At the r2SCAN meta-GGA level, Eu2MgIn (Fm-3m) shows a V/N of 31 Å^3/atom.
According to r2SCAN meta-GGA, LiSn (Fd-3m) has a V/N of 23 Å^3/atom. In experiments on LiSn (P2/m), the volume is 20.53 Å³/atom (diffraction).
At the r²SCAN+rVV10 level, Tl2LuInSe4 (I-42m) shows a V/N of 28 Å^3/atom.
According to r²SCAN+rVV10, MgCuAs (P4/nmm) has a V/N of 16 Å^3/atom. In experiments on it, the volume is 16.31 Å³/atom (diffraction).
According to r2SCAN meta-GGA, Li4Ba3Sn8 (C2/m) has a V/N of 29 Å^3/atom.
At the r²SCAN+rVV10 level, alpha-MnS shows a V/N of 17 Å^3/atom. Experimentally, MnS (Fm-3m) has a volume of 17.82 Å³/atom (diffraction).
According to r²SCAN+rVV10, Ni2TlP2 (I4/mmm) has a V/N of 18 Å^3/atom.
According to DFT (PBE), BaNiO3 (Pnma) has a V/N of 14 Å^3/atom. Experiment gives BaNiO3 (P63mc) a volume of 13.20 Å³/atom (diffraction).